Calculated properties

Task: estimate the PET-OMAD-S (machine-learned potential) result for orthorhombic CdZn3SeTe3 (Amm2, #38).
Answer: volume 28.0 Å³/atom

Q: What does SevenNet-0 (machine-learned potential) give for magnetite (Fe3O4) (Fd-3m, #227) (under uniaxial strain of -3% in the [001] direction)?
A: The volume is 11.1 Å³/atom.
In experiments on unstrained Fe3O4 (Fd-3m), the volume is 10.56 Å³/atom (diffraction).

Q: What does vdW-DF-cx give for B1 BeTe?
A: The volume is 19.1 Å³/atom.

Task: estimate the DFT (LDA) result for monoclinic ZrS3 (P21/m, #11) (under uniaxial strain of -1% in the [100] direction).
Answer: volume 19.5 Å³/atom

Q: What does DFT-r2SCAN give for RbPdO6Br (P312)?
A: The volume is 15.4 Å³/atom.

Task: estimate the BEEF-vdW result for scheelite-type LuVO4 (I41/a).
Answer: volume 11.8 Å³/atom
Measurements on LuVO4 (I41/amd) find a volume of 12.80 Å³/atom (298 K, diffraction).

Q: What does r²SCAN+D3(BJ) give for monoclinic W2Se3Te (Cm, #8)?
A: The volume is 21.9 Å³/atom.

Task: estimate the DFT-r2SCAN result for monoclinic NiCu2Sn4 (C2/m, #12).
Answer: volume 18.9 Å³/atom

Q: What does DFT-r2SCAN give for tetragonal In2Al2PSb3 (P-4m2, #115)?
A: The volume is 29.9 Å³/atom.

Task: estimate the DFT-r2SCAN result for Ti6O (P-31m) (+2.4% uniaxial strain along [0001]).
Answer: volume 15.4 Å³/atom
In experiments on unstrained Ti6O (P-31m), the volume is 15.43 Å³/atom (diffraction).

Task: estimate the DFT-r2SCAN result for tetragonal AgCdSn (I4mm, #107).
Answer: volume 21.9 Å³/atom

Q: What does r²SCAN+SOC give for BaScAu2Ga2 (P-3m1)?
A: The volume is 23.0 Å³/atom.

Q: What does CHGNet 0.3.0 (machine-learned potential) give for Cu3TaS2Te2 (Cmm2)?
A: The volume is 23.5 Å³/atom.

Task: estimate the SevenNet-0+D3(BJ) (machine-learned potential) result for monoclinic SrCaI4 (P2/m, #10) (+1% equibiaxial strain in (100)).
Answer: volume 42.0 Å³/atom

Task: estimate the SevenNet-l3i5 (machine-learned potential) result for δ′-NbN (P63/mmc) (+1.6% uniaxial strain along [0001]).
Answer: volume 11.0 Å³/atom
When unstrained NbN (P63/mmc) is measured, the volume is 10.55 Å³/atom (diffraction).

Task: estimate the DFT-PBEsol result for CaAlGaPo4 (I222).
Answer: volume 32.5 Å³/atom

Task: estimate the BEEF-vdW result for orthorhombic CaLaRhPt (Amm2, #38).
Answer: volume 24.2 Å³/atom

Q: What does DFT (LDA) give for Hf2Ge2SeS (P4mm)?
A: The volume is 17.2 Å³/atom.

Q: What does optB86b-vdW give for half-Heusler NbIrSn (-1.6% equibiaxial strain in (001))?
A: The volume is 19.6 Å³/atom.

Task: estimate the PET-OMAD-S (machine-learned potential) result for LaAuSi (Pmma).
Answer: volume 22.3 Å³/atom

Task: estimate the WC result for rhombohedral LiYTe2 (R-3m, #166).
Answer: volume 27.6 Å³/atom

Task: estimate the DFT (LDA) result for tetragonal HfRuAl2 (I-4m2, #119).
Answer: volume 15.1 Å³/atom

Task: estimate the DFT-PBEsol result for rhombohedral KLi2Bi (R-3m, #166).
Answer: volume 28.6 Å³/atom

Task: estimate the DFT-PBEsol result for trigonal SnGe9Si2 (P3m1, #156).
Answer: volume 23.2 Å³/atom

Task: estimate the MACE-MPA-0 (machine-learned potential) result for tetragonal PdPtAgGa (I4/mmm, #139).
Answer: volume 15.8 Å³/atom

Q: What does vdW-DF give for rhombohedral La2CuAg (R3m, #160)?
A: The volume is 31.2 Å³/atom.

Task: estimate the rVV10 result for monoclinic In4SeS3 (Cm, #8) (-0.5% equibiaxial strain in (100)).
Answer: volume 28.2 Å³/atom

Task: estimate the DFT-PBEsol result for tetragonal Sc6Ru2LiAg3 (I4mm, #107).
Answer: volume 18.2 Å³/atom

Task: estimate the r²SCAN+rVV10 result for monoclinic GeIBr2 (C2/m, #12) (pressure: 2 GPa).
Answer: volume 32.4 Å³/atom

Task: estimate the r²SCAN+D3(BJ) result for rhombohedral AlTe (R3m, #160).
Answer: volume 31.2 Å³/atom

Task: estimate the optPBE-vdW result for 1T-NbSe2 (P-3m1).
Answer: volume 23.0 Å³/atom
As measured, NbSe2 (P-6m2) has a volume of 21.56 Å³/atom (diffraction).

Q: What does vdW-DF3-opt2 give for trigonal In2ZrF6 (P-3m1, #164)?
A: The volume is 17.6 Å³/atom.